{"compound": "FrTaB2O6", "space_group": "Pmn21", "method": "r²SCAN", "volume [Å³ per atom]": 14.8}
{"compound": "Ga₃ZnSb₃Te", "space_group": "Pmm2, #25", "method": "r²SCAN", "volume [Å³ per atom]": 28.8}
{"compound": "B2 AuSc", "method": "r²SCAN", "volume [Å³ per atom]": 19.4, "lab value": "volume 19.14 Å³/atom (diffraction)"}
{"compound": "SnIn₄Se₄", "space_group": "Pa-3, #205", "method": "r2SCAN+rVV10", "volume [Å³ per atom]": 29.0}
{"compound": "ReZr₃Hf₃Sb₂", "space_group": "P-62m, #189", "method": "r²SCAN", "volume [Å³ per atom]": 21.6}
{"compound": "Sr3PbN", "space_group": "Pnma", "method": "r²SCAN", "volume [Å³ per atom]": 29.8}
{"compound": "SrPtP", "space_group": "I41md", "method": "r²SCAN", "volume [Å³ per atom]": 21.4}
{"compound": "KLaSnSe3", "space_group": "Pnma", "method": "HSE", "volume [Å³ per atom]": 32.2}
{"compound": "Pt₃Pa₂AcP₃", "space_group": "P-6m2, #187", "method": "r²SCAN", "volume [Å³ per atom]": 20.3}
{"compound": "Al₂CuY", "space_group": "Cmcm, #63", "method": "r²SCAN", "volume [Å³ per atom]": 18.1}
{"compound": "ZnCsH₃", "space_group": "Immm, #71", "method": "r2SCAN+rVV10", "volume [Å³ per atom]": 21.1}
{"compound": "MoW₂Te₂Se₄", "space_group": "Amm2, #38", "method": "r2SCAN+D4", "volume [Å³ per atom]": 25.0}
{"compound": "AcTeBr", "space_group": "P4/nmm", "method": "r²SCAN", "volume [Å³ per atom]": 33.6}
{"compound": "KBa2Bi3O9", "space_group": "P-3m1", "method": "r²SCAN", "volume [Å³ per atom]": 16.0}
{"compound": "In₂AsSeI", "space_group": "P3m1, #156", "method": "r2SCAN+rVV10", "volume [Å³ per atom]": 31.9}
{"compound": "Os₃Hf₂ScSi₃", "space_group": "Amm2, #38", "method": "r2SCAN+rVV10", "volume [Å³ per atom]": 15.4}